With PBEsol0, we obtain for Na₃LiGe₈N₁₂ (Cm, no. 8) a computed bandgap of 4.72 eV.

Calculations on CdSiO3 (Cm) with HSE06@PBE yield a computed bandgap of 2.46 eV. Experimentally, CdSiO3 (P21/c) has a band gap of 5.1 eV (powder, 10 K, synchrotron UV-VUV luminescence excitation edge).

With PBEsol, we obtain for AgCuIn₄(100) surface (I422, no. 97) (film 10.2 angstroms in thickness) a computed bandgap of 0.00 eV.

With HSE06@PBE, we obtain for SnSi3O8 (C2) a computed bandgap of 5.44 eV.